DFT results

We ran PBE+U on spinel zinc cobaltite and found that its computed gap between filled and empty bands at the mesh's k-points, which can be wider than the band gap (0 if under 0.1 eV) is 2.08 eV.
When MgSe4Zn3 (P3m1, trigonal) is calculated with PBE, the computed smallest direct gap is 1.349 eV.
When V6BC3 (Amm2) is calculated with r2SCAN, the density of states within about 0.2 eV of the Fermi level is 0.475 states/eV per atom.
We ran PBE on FeHf9Mn4 (P63/mmc, hexagonal) and found that its largest spin moment on one atom is 0.430 μB.
When a freestanding sheet of HfS2SnTe2 is calculated with PBEsol (remark: doubtful), the work function is 5.40 eV.
We ran r2SCAN on CN2Ta6 (P-31m, trigonal) (P-31m atomic arrangement with 33% mixed pairs) and found that its density is 15.42 g/cm³, its mean distance to the nearest neighbour is 2.158 Å, its lattice constant a is 5.331 Å and its lattice constant c is 9.853 Å.
We ran rigid-ion Morse (force field) on sillimanite (Al2O5Si) and found that its volume is 10.0 Å³/atom. In experiments on Al2O5Si (Pnma), the volume is 10.37 Å³/atom (diffraction).
We ran PBEsol on C3NbSi2 (P3m1, trigonal) (remark: doubtful: the average over energy may be far from the value at the Fermi level itself, and can even change the other way) and found that its density of states within about 0.4 eV of the Fermi level is 0.300 states/eV per atom.
We ran PBE on GeIrNi (Amm2, orthorhombic) and found that its volume is 13.7 Å³/atom.
We ran PBEsol on BiLa2Sb3 (Aem2, orthorhombic) (-3% (001) biaxial strain) and found that its longest distance from La to its first shell of neighbours is 3.440 Å and its strain normal to the (001) plane is 1.515 %.
We ran PBE on ilmenite-type nickel titanate (ε_[1-100] = -1.2%, uniaxial) and found that its largest spin moment on one atom is 1.526 μB, its energy relative to the unstrained cell is 1.100 meV/atom and its uniaxial stress, positive in tension is -2.637 GPa. Experiment gives unstrained NiTiO3 (R-3) an ordered moment of 2.25 μB (powder, for Ni, neutron diffraction).
When B4N3P (P-6m2, hexagonal) is calculated with HSE06@PBE, the computed smallest direct gap is 0.378 eV.
When HfSe4Sn (Cmmm, orthorhombic) is calculated with r2SCAN, the density of states within about 0.2 eV of the Fermi level is 0.151 states/eV per atom.
When Al4Co2PtRu (Cmmm, orthorhombic) (-1.5% (001) biaxial strain, out-of-plane dimension fixed) is calculated with revPBE, the density of states within about 0.2 eV of the Fermi level is 0.332 states/eV per atom.
When AlBiO3 (R3m, rhombohedral) is calculated with vdW-DF, the computed smallest direct gap is 3.129 eV.
When CoNi4Si10 (Immm, orthorhombic) (+2.4% (001) biaxial strain) is calculated with PBEsol (remark: doubtful), the energy relative to the unstrained cell is 12.63 meV/atom.